Q: What does DFT (PBEsol) give for LiLa2CuO2S2 [P-4m2]?
A: The Θ_D (elastic) is 373.2 K.

Q: What does PET-OMAD-S (machine-learned potential) give for In3GaP2Sb2 [Cm]?
A: The frequency of the lowest Γ-point optical mode (negative values denote imaginary frequencies) is 33.26 cm^-1.

Q: What does r2SCAN+D3(BJ) give for CdGa2Se2Te2 [C2]?
A: The ε(0) is 11.

Q: What does DFT (PBEsol) give for AlIn5SbAs5 [P1]?
A: The longitudinal sound velocity v_l (polycrystalline) is 3.910 km/s, the S-wave velocity of the polycrystalline material is 2.109 km/s and the Θ_D (elastic) is 229.1 K.

Task: estimate the r2SCAN+SOC result for Ti2TaAl3 [Cmmm].
Answer: density of states within about 0.2 eV of the Fermi energy 0.599 states/eV per atom

Q: What does WC give for Mo (+0.8% biaxial strain parallel to (110))?
A: The calculated E_gap is 0.0 eV.
In the lab, unstrained Mo (Im-3m) shows a band gap of 0 eV (a metal, no gap).

Task: estimate the DFT-LDA result for PdNiAgIn2 [P3m1] (under 4 GPa pressure).
Answer: average volume per atom 17 Å3/atom

Task: estimate the PET-OMat-S (machine-learned potential) result for Hf2Cu2Si2AsP [P4mm].
Answer: average volume per atom 16 Å3/atom

Q: What does DFT (PBEsol) give for CaRhSi [P4/nmm]?
A: The formation enthalpy is -0.9 eV per atom.

Q: What does r2SCAN meta-GGA give for Li2ZrF6 [P-31m]?
A: The average volume per atom is 11 Å3/atom.
In experiments on it, the volume is 11.09 Å³/atom (diffraction).

Q: What does HSE06 hybrid DFT give for HfZrZnIn [I4/mmm] (at 10 GPa)?
A: The calculated E_gap is 0.0 eV.

Q: What does DFT-LDA give for AlBN2 [Cm] (-1.5% biaxial strain parallel to (001))?
A: The elastic strain energy is 7.100 meV atom⁻¹ and the avg. in-plane stress (+ = tension) is -8.663 GPa.

Task: estimate the HSE06 hybrid DFT result for SrLa2SnO6 [R3] (in the CaLa2SnO6 lattice).
Answer: calculated minimum direct energy gap 5.990 eV

Task: estimate the r2SCAN+SOC result for Sc6AlGaSi4 [C2/m].
Answer: average volume per atom 19 Å3/atom

Q: What does DFT (PBEsol) give for PdGeF6 [R-3m] (remark: doubtful)?
A: The CBM effective mass is 1.28 m_0.

Task: estimate the PET-OMat-S (machine-learned potential) result for Na2InPS4 [I-42m].
Answer: average volume per atom 26 Å3/atom

Q: What does DFT-LDA give for Cu2SbAsS8 [C2]?
A: The formation enthalpy is 0.0 eV per atom.

Q: What does HSE06 hybrid DFT give for NbWSiP [Imm2]?
A: The density of states within about 0.2 eV of the Fermi energy is 0.136 states/eV per atom.

Q: What does r2SCAN+D3(BJ) give for AcScSO6 [P312]?
A: The frequency of the lowest Γ-point optical mode (negative values denote imaginary frequencies) is 62.00 cm^-1, the average ε_∞ is 3.711, the directionally averaged long-wavelength refractive index is 1.926 and the refractive index difference n_e − n_o is -0.084.

Task: estimate the DFT (PBEsol) result for Ba3CaO4 [Cmmm].
Answer: formation enthalpy -2.6 eV per atom

Task: estimate the PET-OMAD-S (machine-learned potential) result for Nb2MoRh [Fm-3m] (remark: without LO-TO splitting).
Answer: top zone-centre optical mode 208 cm^-1

Q: What does HSE06 hybrid DFT give for Co3Ni [Pm-3m] (remark: without LO-TO splitting)?
A: The top zone-centre optical mode is 291 cm^-1.

Task: estimate the HSE06+D3(BJ) result for VPt2S5Se [P3m1].
Answer: net magnetization 0.1 μB per atom

Task: estimate the MACE-MPA-0+D3(BJ) (machine-learned potential) result for CsLiCdS2 [I-4m2].
Answer: C44 13.52 GPa, ν_VRH 0.237, longitudinal sound velocity v_l (polycrystalline) 3.233 km/s, S-wave velocity of the polycrystalline material 1.898 km/s and Θ_D (elastic) 213.7 K

Q: What does HSE06+BSE give for LuGaO3 [Imma]?
A: The refractive index at 589 nm including excitonic effects is 2.074.

Q: What does DFT-LDA give for MgGa2PbN4 [I-42m]?
A: The calculated minimum direct energy gap is 0.913 eV.

Q: What does r2SCAN meta-GGA give for Ba5Bi2OS [P4/mmm]?
A: The frequency of the lowest Γ-point optical mode (negative values denote imaginary frequencies) is -72.19 cm^-1.

Task: estimate the Stillinger-Weber (force field) result for Cd2Zn3Se3Te2 [R3m] (+1% biaxial strain in (11-20), no Poisson relaxation).
Answer: frequency of the lowest Γ-point optical mode (negative values denote imaginary frequencies) 34.76 cm^-1

Q: What does vdW-DF-cx give for SrRh2Zn [R-3m] (remark: without LO-TO splitting)?
A: The top zone-centre optical mode is 230 cm^-1.

Q: What does r2SCAN meta-GGA give for Mg2SeTe [I-42d] (+2.4% biaxial strain parallel to (001)) (remark: without LO-TO splitting)?
A: The top zone-centre optical mode is 292 cm^-1.

Q: What does MACE-MPA-0 (machine-learned potential) give for NaAg2InCl6 [R3] (-1.5% biaxial strain parallel to (0001))?
A: The average volume per atom is 25 Å3/atom.

Q: What does DFT (PBEsol) give for Cd2SnGeAs4 [I-42m]?
A: The calculated E_gap is 0.0 eV.